Simulation summary

Q: What does B3LYP give for lanthanum scandate (P-6m2) (at 1.5 GPa)?
A: The computed band gap is 3.30 eV.
In experiments on LaScO3 (Pnma) at ambient pressure, the band gap is 6.0 eV (onset of optical conductivity).

Task: estimate the PBE0 result for rutile GeO2 (P42/mnm) (+0.5% biaxial strain in the (001) plane).
Answer: computed band gap 4.28 eV
Measurements on unstrained GeO2 (rutile, P42/mnm) find a band gap of 4.68 eV (10 K, optical absorption).

Q: What does DFT (LDA) give for orthorhombic silicon disulfide (+3.6% uniaxial strain along [100], other dimensions held)?
A: The computed band gap is 2.46 eV.

Task: estimate the hybrid DFT (HSE06) result for silver sulfide (Pn-3m).
Answer: computed band gap 2.47 eV
Experimentally, Ag2S (low-temperature monoclinic, P21/c) has a band gap of 1.0 eV (298 K).

Q: What does GW (G0W0@LDA) give for zinc-blende AlP (F-43m)?
A: The computed band gap is 2.38 eV.
In the lab, it shows a band gap of 2.42 eV (zincblende, 300 K, indirect).

Q: What does HSEsol give for cubic gallium arsenide (+2.25% shear strain between [110] and [001])?
A: The computed band gap is 1.09 eV.
In the lab, unstrained GaAs (F-43m) shows a band gap of 1.42 eV (298 K, direct).

Q: What does hybrid DFT (HSE06) give for ordered In0.5Ga0.5N (R-3m)?
A: The computed band gap is 1.73 eV.
In the lab, In0.5Ga0.5N (alloy, wurtzite, P63mc) shows a band gap of 1.75 eV (film, 295 K, optical absorption).

Task: estimate the MS2 result for L10 NiCu (P4/mmm).
Answer: computed band gap 0.00 eV

Q: What does DFT (r2SCAN) give for AgLi (I41/amd)?
A: The computed band gap is 0.00 eV.

Task: estimate the PBE0@PBE result for rock-salt strontium sulfide (+1.2% biaxial strain in the (001) plane).
Answer: computed band gap 4.18 eV
Experimentally, unstrained SrS (Fm-3m) has a band gap of 4.1 eV.

Task: estimate the PBE0 result for ordered Si0.5Sn0.5 (P-6m2) (-1.6% biaxial strain in the (0001) plane).
Answer: computed band gap 1.34 eV

Task: estimate the DFT (r2SCAN) result for rock-salt BaS (Fm-3m) (at 1.5 GPa).
Answer: computed band gap 2.47 eV
Experiment gives BaS (NaCl structure, Fm-3m) at ambient pressure a band gap of 3.81 eV (2 K, indirect, X-Gamma).

Q: What does DFT-PBEsol give for Pb2SnSe3 (I4/mmm)?
A: The computed band gap is 0.00 eV.
In the lab, Pb2SnSe3 (alloy, Fm-3m) shows a band gap of 0.1 eV (film, doped, 2 K, infrared Landau-level magneto-spectroscopy).

Q: What does AM05 give for Lu (P63/mmc)?
A: The computed band gap is 0.00 eV.
In the lab, it shows a band gap of 0 eV (a metal, no gap).

Task: estimate the HSE06@PBE result for fluorite cadmium fluoride (Fm-3m) (+0.8% biaxial strain in the (001) plane).
Answer: computed band gap 5.04 eV
As measured, unstrained CdF2 (cubic fluorite, Fm-3m) has a band gap of 8.0 eV.

Task: estimate the PBE+D3(BJ) result for zinc-blende beryllium telluride (+0.5% uniaxial strain along [111]).
Answer: computed band gap 2.99 eV
Experimentally, unstrained BeTe (zinc blende, F-43m) has a band gap of 2.8 eV (300 K, indirect, optical reflection).

Task: estimate the DFT-PBEsol result for VNbC (I-4m2) (on the lattice of VMoC).
Answer: computed band gap 0.00 eV

Task: estimate the GW (G0W0@PBE) result for 2H delafossite copper indium oxide (at 8 GPa).
Answer: computed band gap 1.72 eV

Task: estimate the HSE03 result for GaB2N2P (I-4m2) (+3.6% biaxial strain in the (001) plane, other dimensions held).
Answer: computed band gap 1.71 eV

Q: What does GW (G0W0@PBE) give for half-Heusler ScNiSb (F-43m)?
A: The computed band gap is 0.66 eV.
As measured, it has a band gap of 0.38 eV (Arrhenius fit of resistivity).

Q: What does PBE0@PBE give for AlB2N3 (I-4m2) (+1.6% biaxial strain in the (001) plane)?
A: The computed band gap is 5.20 eV.

Task: estimate the DFT-PBEsol result for NaYSe2 (R-3m) (on the lattice of NaYS2).
Answer: computed band gap 1.34 eV

Task: estimate the r²SCAN+D3(BJ) result for rock-salt KBr (Fm-3m) (at 3 GPa).
Answer: computed band gap 5.58 eV
In experiments on KBr (rock-salt, Fm-3m) at ambient pressure, the band gap is 7.5 eV (approximate).

Task: estimate the hybrid DFT (HSE06) result for PbSnSeTe (R3m).
Answer: computed band gap 0.37 eV

Q: What does GW (G0W0@PBE) give for zinc oxide (F-43m) (+1.2% uniaxial strain along [110])?
A: The computed band gap is 1.78 eV.
In experiments on unstrained ZnO (zinc blende, F-43m), the band gap is 3.27 eV.

Q: What does GLLB-SC give for silicon carbide (P3m1) (-1% uniaxial strain along [1-100])?
A: The computed band gap is 1.01 eV.
Experimentally, unstrained SiC (4H, P63mc) has a band gap of 3.25 eV (298 K).

Q: What does HSE06@PBE give for Al3InP4 (P-43m)?
A: The computed band gap is 2.40 eV.

Q: What does DFT-PBEsol give for NbTiCN (P3m1)?
A: The computed band gap is 0.00 eV.

Task: estimate the hybrid DFT (HSE06) result for half-Heusler ZrCoSb.
Answer: computed band gap 1.64 eV

Task: estimate the DFT (LDA) result for TiHfCO (P4/mmm).
Answer: computed band gap 0.00 eV

Task: estimate the DFT-PBE result for Pt3Cu (Pm-3m) (on the lattice of Au3Cu).
Answer: computed band gap 0.00 eV

Task: estimate the hybrid DFT (HSE06) result for Al2BP3 (P3m1).
Answer: computed band gap 1.66 eV